formula, space group, case, method, remark, result, experimental value
tetragonal GaZn3Li4Ca2, P-4m2, on the lattice of Ca2Au4Zn3Ga, r2SCAN, doubtful, DOS near E_F (about ±0.2 eV) 0.476 states/eV per atom, -
tetragonal ordered W0.5Mo0.5Pt, P4/mmm, -, rMS-RPBEl, -, formation enthalpy -0.28 eV atom⁻¹, -
MgMoIr2, P4/mmm, -, WC+SOC, -, DOS near E_F (about ±0.2 eV) 0.608 states/eV per atom; mean Fermi speed 5.434 10⁵ m/s, -
monoclinic MoZrTi2C4, C2/m, -, PET-OMat-S (machine-learned potential), -, min. optical phonon freq. at Γ (imag. as negative) 142.9 cm-1, -
YLuAu6, Pmm2, "+1.5% uniaxial strain along [001], other dimensions held", r2SCAN-L, -, calculated energy band gap 0.00 eV, -
Pb4HgTe5, I4/mmm, -, r2SCAN+rVV10, doubtful: it includes the strain energy of another functional's geometry, formation enthalpy -0.39 eV atom⁻¹, -
tetragonal InFe2Hf2, P4/mbm, -, PBEsol, -, mass per unit volume 11.70 g/cm^3; ⟨d_NN⟩ 2.534 Å; a-axis length 7.071 Å; c 3.313 Å; mean bond length between the Hf site and its 6 nearest neighbours 2.677 Å, -
monoclinic NiSe2, C2/m, +2.4% biaxial strain in the (001) plane, PET-OMAD-S (machine-learned potential), -, mean atomic volume 17.5 Å3/atom, unstrained NiSe2 (Pa-3): volume 17.67 Å³/atom (diffraction)